Computed values

DFT-r2SCAN predicts that a neutral indium vacancy in trigonal InAg₂Y₃ [P3̄m1] has a ΔM_tot per vacancy of 0.00 Bohr magnetons.

r2SCAN+rVV10 gives Ti(IO3)4 [P-1] a calculated band gap of 2.8 eV.

r2SCAN+rVV10 gives a (101̄0) slab of trigonal ZnCd₂TeSe₂ [P3m1] a surface energy γ of 0.6 J m⁻².

DFT-r2SCAN predicts that orthorhombic V₁₆RbS₄ [Cmmm] has a G of 37 GPa and an elastic modulus (E) of 96 GPa.

r2SCAN+rVV10 gives perovskite strontium germanate a volume of 11 A^3/atom. In experiments on SrGeO3 (C2/c), the volume is 15.91 Å³/atom (293 K, diffraction).

DFT-r2SCAN predicts that a (100) slab of orthorhombic Mo₂CrMn₂O₁₂ [Pbcn] has an ionization energy of 7.2 eV.

DFT-r2SCAN gives the (120) surface of Hf2Zn2GeSi [Pmn21] a surface energy γ of 1.3 J m⁻².

DFT-r2SCAN gives orthorhombic Rh₂Y₂CaGeSi₂ [Cmcm] a compression modulus of 95 GPa.

DFT-HSE06 gives ScGaO3 [P63cm] a calculated band gap of 5.0 eV.

DFT-r2SCAN predicts that Pt2Bi3 [R-3] has a formation energy per atom of -0.3 eV/atom.

DFT-r2SCAN gives rhombohedral CoTa [R3̄m] a density ρ of 14.25 g/cm³, a formation energy ΔE_cp relative to the most competing phases of 67 meV/atom, a cohesive energy of the solid of 6.48 eV/atom and a N(E_F) of 0.81 per eV per atom.

HSE06+D3 predicts that orthorhombic Al₂Zn₂CuCsTe₆ [C222₁] has a calculated E_g (direct) of 1.56 eV and a density ρ of 5.39 g/cm³.

r2SCAN+rVV10 predicts that a (001) slab of tetragonal AlZnHgCuTe₄ [I4̄] (remark: may be polar) has a surface energy γ of 0.5 J m⁻².

r2SCAN+rVV10 gives tetragonal In₂TeSe₂ [I4₁md] a density ρ of 5.05 g/cm³, a formation energy ΔE_cp relative to the most competing phases of 9 meV/atom and a cohesive energy of the solid of 3.22 eV/atom.

DFT-r2SCAN predicts that monoclinic Al₂₃GdGe₆O₄₈ [Pm] (remark: the magnetic order is undecided) has a maximum on-site magnetic moment of 6.79 Bohr magnetons, a μ_0M of 0.10 T and a min(E_non-FM) − E_FM of 0.0 meV per magnetic atom.

DFT-r2SCAN gives the (110) surface of GaVO4 [Cmcm] (on: cation) (remark: with the NH3 split) a NH₃ adsorption energy at a metal or metalloid cation site of -2.20 eV.